{"compound": "ZB GaAs", "system": "+0.75% [110]/[001] shear strain", "method": "PET-MAD-S 1.6 (machine-learned potential)", "mean lattice thermal conductivity at 300 K [W/(m K)]": 37.67, "mean lattice thermal conductivity at 300 K with a single isotope of each element [W/(m K)]": 38.55, "lab value": "unstrained GaAs (F-43m): thermal conductivity 46 W/(m K) (typical value)"}
{"compound": "rhombohedral AlTiCN", "space_group": "R3m, rhombohedral", "method": "MACE-MPA-0 (machine-learned potential)", "elastic constant C44 [GPa]": 86.27, "Poisson's ratio (Hill average)": 0.283, "longitudinal speed of sound in a polycrystal [km/s]": 9.223, "transverse speed of sound in a polycrystal [km/s]": 5.075, "elastic Debye temperature [K]": 793.7}
{"compound": "AlBN2", "space_group": "P3m1", "method": "PBE+D4", "hole mass (harmonic mean over directions) [m_e]": 0.824}
{"compound": "hexagonal TaVC2 (tantalum vanadium carbide)", "space_group": "P-6m2, hexagonal", "method": "DFT (r2SCAN)", "elastic Debye temperature [K]": 515.5}
{"compound": "Li2O", "space_group": "Fm-3m", "system": "at 8 GPa", "method": "PET-OMAD-S (machine-learned potential)", "mean lattice thermal conductivity at 300 K [W/(m K)]": 32.87, "mean lattice thermal conductivity at 300 K with a single isotope of each element [W/(m K)]": 34.45}
{"compound": "rock-salt InN", "space_group": "Fm-3m, cubic", "method": "DFT (PBE)", "density of states within about 0.4 eV of the Fermi level [states/eV per atom]": 0.042}
{"compound": "tetragonal intermetallic TiRu2Ta", "space_group": "P4/mmm, tetragonal", "method": "PET-OMat-S (machine-learned potential)", "formation energy [eV/atom]": -0.53}
{"compound": "tetragonal PtS (platinum sulfide)", "space_group": "P4_2/mmc, tetragonal", "system": "-3% (001) biaxial strain, out-of-plane dimension fixed", "method": "DFT (PBEsol)", "energy relative to the unstrained cell [meV/atom]": 32.22, "mean in-plane stress, positive in tension [GPa]": -9.509}
{"compound": "AlB2-type YSi2", "method": "r²SCAN+SOC", "resistivity times mean free path, ρλ (in the basal plane) [10⁻¹⁶ Ω m²]": 6.634, "resistivity times mean free path, ρλ (along c) [10⁻¹⁶ Ω m²]": 11.74}
{"compound": "body-centered cubic K", "method": "DFT (PBEsol)", "density of states within about 0.2 eV of the Fermi level [states/eV per atom]": 0.740, "mean Fermi velocity [10⁵ m/s]": 8.282, "shear modulus (Hill average) [GPa]": 1.31, "Young's modulus (Hill average) [GPa]": 3.53, "elastic constant C11 [GPa]": 4.23, "elastic constant C12 [GPa]": 3.53, "lab value": "shear modulus 1.3 GPa (bcc), Young's modulus 3.6 GPa (bcc), C11 3.71 GPa (bcc, single crystal, 295 K, adiabatic), C12 3.14 GPa (A2, single crystal, 298 K, adiabatic)"}
{"compound": "tetragonal TiH2 (titanium hydride)", "space_group": "I4/mmm, tetragonal", "system": "constrained to the HfH2 lattice", "method": "DFT (r2SCAN)", "density of states within about 0.2 eV of the Fermi level [states/eV per atom]": 0.283, "mean Fermi velocity [10⁵ m/s]": 2.973}
{"compound": "L11 PtCu", "system": "+1% equibiaxial strain in (0001)", "method": "DFT (r2SCAN)", "remark": "doubtful", "density of states within about 0.2 eV of the Fermi level [states/eV per atom]": 0.407}
{"compound": "cubic ordered Cs0.25K0.75Cl", "space_group": "Pm-3m, cubic", "method": "PET-OMAD-S (machine-learned potential)", "volume [Å³/atom]": 33.9}
{"compound": "lonsdaleite Si", "method": "rSCAN", "remark": "doubtful: it includes the strain energy of another functional's geometry", "energy relative to the diamond structure [meV/atom]": 13.42}
{"compound": "rhombohedral NaNCO", "space_group": "R3m, rhombohedral", "system": "at a pressure of 8 GPa", "method": "DFT (PBEsol)", "remark": "without LO-TO splitting", "highest zone-center phonon [cm-1]": 2350}
{"compound": "tetragonal B2NP", "space_group": "P-4m2, tetragonal", "method": "GW (G0W0@PBE)", "calculated band gap [eV]": 2.14}
{"compound": "tetragonal intermetallic IrCuAl4", "space_group": "I422, tetragonal", "method": "PET-OMAD-S (machine-learned potential)", "lowest optical phonon at the zone centre (negative if imaginary) [cm⁻¹]": 114.9}
{"compound": "rock-salt CsF", "space_group": "Fm-3m, cubic", "method": "DFT (LDA)", "volume [Å³/atom]": 24.5, "lab value": "volume 27.11 Å³/atom (diffraction)"}
{"compound": "TiAgMoAl5", "space_group": "P4/mmm", "method": "DFT (PBEsol)", "magnetic moment [μB/atom]": 0.08}
{"compound": "trigonal CaZn2Sb2 (calcium zinc antimonide)", "space_group": "P-3m1, trigonal", "system": "at a pressure of 1.5 GPa", "method": "DFT (PBE)", "density of states within about 0.2 eV of the Fermi level [states/eV per atom]": 0.035}
{"compound": "rock-salt BaS", "space_group": "Fm-3m", "system": "-2.4% biaxial strain in the (110) plane", "method": "PBE+D3", "energy relative to the unstrained cell [meV/atom]": 10.25, "mean in-plane stress, positive in tension [GPa]": -2.121}
{"compound": "trigonal PbAs2O6", "space_group": "P-31m, trigonal", "system": "constrained to the HgAs2O6 lattice", "method": "HSE06@PBE", "calculated band gap [eV]": 2.87}
{"compound": "B1 SrO", "system": "+1% (111) biaxial strain, out-of-plane dimension fixed", "method": "DFT (PBEsol)", "hole mass (harmonic mean over directions) [m_e]": 0.807, "energy relative to the unstrained cell [meV/atom]": 2.094, "mean in-plane stress, positive in tension [GPa]": 2.150}
{"compound": "tetragonal intermetallic PdMg", "space_group": "P4/mmm, tetragonal", "method": "DFT (PBEsol)", "bulk modulus [GPa]": 107}